Simulation summary

[GFN1-xTB (tight binding)] ordered Sn0.25Si0.75 (P3m1): volume per atom = 24 Å^3/atom
[PET-OMat-S (machine-learned potential)] ordered MgTe0.25Se0.75 (Pm-3m), +1% biaxial strain in the (111) plane: volume per atom = 23 Å^3/atom
[rVV10] Br6F3LaLuY (Cm): volume per atom = 29 Å^3/atom
[DFT-PBEsol] BaGeP2 (I-42d): volume per atom = 25 Å^3/atom
[BEEF-vdW] AgCu2Li2 (I4/mmm): volume per atom = 14 Å^3/atom
[vdW-DF-C09] AsHg2PSr2 (P-6m2): volume per atom = 25 Å^3/atom
[DFT (r2SCAN)] YSc2AlN4 (R3m): volume per atom = 11 Å^3/atom
[Stillinger-Weber (force field)] Cd5SSeTe3 (R3m), -0.8% uniaxial strain along [0001]: volume per atom = 31 Å^3/atom
[CAM-B3LYP] Al3In2P2Sb3 (R3m), at 0.5 GPa: volume per atom = 27 Å^3/atom
[DFT (r2SCAN)] potassium chlorostannate (K2SnCl6) (P-3m1): volume per atom = 28 Å^3/atom; vs lab value: K2SnCl6 (P4/mnc): volume 27.61 Å³/atom (diffraction)
[DFT (r2SCAN)] Ba3MgO (Pm-3m): volume per atom = 35 Å^3/atom
[DFT (r2SCAN)] Au2Nb3 (I4/mmm), +1.2% biaxial strain in the (001) plane: volume per atom = 18 Å^3/atom; vs lab value: unstrained Au2Nb3 (I4/mmm): volume 17.34 Å³/atom (diffraction)